DFT results

Within CHGNet 0.3.0 (machine-learned potential), hanawaltite (Hg7O3Cl2) (+2% biaxial strain parallel to (001)) is found to have a cell volume per atom of 25.7 Å^3/atom. Experiment gives unstrained Hg7O3Cl2 (Pbcm) a volume of 22.02 Å³/atom (diffraction).

RuWO5 (Amm2) (-0.75% biaxial strain in the (100) plane) was studied in r²SCAN, where its cell volume per atom equals 12.7 Å^3/atom.

Rb2CuAgHfTe4 (C222) (at 4 GPa) was studied in HSE, where its cell volume per atom equals 29.8 Å^3/atom.

Within MACE-MPA-0 (machine-learned potential), Mn2FeIr2CoGa2 (P-4m2) is found to have a cell volume per atom of 13.2 Å^3/atom.

YHfFe2CGe2 (Cm) (at 2.5 GPa) was studied in GGA-PBEsol, where its cell volume per atom equals 14.3 Å^3/atom.

Within HSE, Li4CoSn2S7 (C2) is found to have a cell volume per atom of 21.6 Å^3/atom.

Within PBE+U, Rb4NiMn2O6 (C2/m) is found to have a cell volume per atom of 19.9 Å^3/atom.

Within GGA-PBEsol, Fe5Ge (P-3m1) (-1% biaxial strain in the (11-20) plane) is found to have a cell volume per atom of 11.0 Å^3/atom.

Within PET-OMat-S (machine-learned potential), Fe (R-3m) is found to have a cell volume per atom of 10.4 Å^3/atom. In experiments on Fe (Im-3m), the volume is 11.78 Å³/atom (298 K, diffraction).

Ga2Al6N4Sb3As (Cm) was studied in r²SCAN, where its cell volume per atom equals 18.3 Å^3/atom.

Mg2PbHg9S6Te6 (Cm) was studied in GGA-PBEsol, where its cell volume per atom equals 30.0 Å^3/atom.

CaZn3In (I4mm) (+1% biaxial strain in the (100) plane) was studied in r²SCAN, where its cell volume per atom equals 20.9 Å^3/atom.